Calculated properties

Na2VMn2O7 (sodium vanadium manganese oxide) [P-1] by PBE+U → mean atomic volume 12 A^3/atom
CuPt-ordered GaAs0.5Sb0.5, ε_[0001] = +1.5%, uniaxial by r2SCAN → mean atomic volume 26 A^3/atom
Ru11Rh intermetallic [Amm2], biaxially strained by -2.4% in the (010) plane by PET-OMat-S (machine-learned potential) → mean atomic volume 13 A^3/atom
KYS2 (potassium yttrium sulfide) [R-3m], 1 GPa by CHGNet 0.3.0+D3(BJ) (machine-learned potential) → mean atomic volume 25 A^3/atom; vs experiment: KYS2 (R-3m) at ambient pressure: volume = 25.54 Å³/atom (293 K, diffraction)
Ni3Pb2S2 (nickel lead sulfide) [R-3m] by SCAN → mean atomic volume 18 A^3/atom; vs experiment: volume = 17.51 Å³/atom (diffraction)
Gd2Fe12Si7 (gadolinium iron silicide) [P-6] by PBE+U → mean atomic volume 13 A^3/atom
In3GaPAs3 [Pmm2] by PBEsol → mean atomic volume 26 A^3/atom
Ga2NP [Pm], +2% biaxial strain in the (100) plane by MACE-MPA-0+D3(BJ) (machine-learned potential) → mean atomic volume 16 A^3/atom
HfZr2N3 (hafnium zirconium nitride) [C2/m] by WC → mean atomic volume 12 A^3/atom
NbTi3O8 (niobium titanium oxide) [C2/m], biaxially strained by +1.2% in the (100) plane by r2SCAN → mean atomic volume 11 A^3/atom
TiBiSc2O6 (titanium bismuth scandium oxide) [R32], 4 GPa by PET-OMat-S (machine-learned potential) → mean atomic volume 12 A^3/atom
PrNi4B (praseodymium nickel boride) [P6/mmm] by PBE → mean atomic volume 13 A^3/atom